Calculated properties

crystal	space group	case	theory	remark	result	measured
In3PAs2	Pmm2	+2% biaxial strain in the (001) plane, other dimensions held	GFN1-xTB (tight binding)	without LO-TO splitting	highest zone-center phonon frequency 315 cm-1	-
LiAlNb2O6	#25	under 6 GPa pressure	DFT-PBEsol	-	density of states within about 0.2 eV of the Fermi level 0.404 states/eV per atom	-
In2O3	Pbcn	+6.75% shear strain between [010] and [100]	BLYP	-	calculated smallest direct gap 0.751 eV	unstrained In2O3 (Ia-3): optical gap = 3.7 eV (roughly, the onset of strong absorption, above a weak onset, at an unstated temperature)
CaAl2Ge2	#164	-0.8% uniaxial strain parallel to [0001]	PET-OMAD-S (machine-learned potential)	-	energy relative to the unstrained cell 0.387 meV/atom; uniaxial stress, positive in tension -0.626 GPa	-